BiNbC2 (P3m1) by r²SCAN+rVV10 → theoretical band-gap energy 0.00 eV
MgGeO2 (P3m1) by CHGNet 0.3.0 (machine-learned potential) → lowest zone-center optical phonon frequency (negative if imaginary) -166.2 cm⁻¹
Ir3CuAl12 (Pmm2), pressure: 2.5 GPa by r²SCAN → cell parameter a 4.360 angstrom, lattice parameter b 7.656 angstrom, cell length c 7.171 angstrom, crystallographic density Dx 6.687 g cm⁻³, nearest-neighbor distance averaged over all atoms 2.472 angstrom, minimum first-shell distance around Cu 2.389 angstrom
cuprite (red copper oxide), uniaxially strained by +1.5% along [001] by LDA+U → V/N 12.3 Å3/atom [observed: unstrained Cu2O (Pn-3m): volume 12.97 Å³/atom (diffraction)]
RuMnO4 (C2/m) by r²SCAN → net magnetic moment μ 0.50 Bohr magnetons per atom
NbMoPt4Si6 (Pm) by LAK → V/N 15.4 Å3/atom
ordered Sn0.5Ge0.5N (Ima2), biaxial ε∥ = -1.5%, (010) plane by PBE → V/N 14.1 Å3/atom
Ba2SrTi3O9 (Amm2) by PBEsol → V/N 12.5 Å3/atom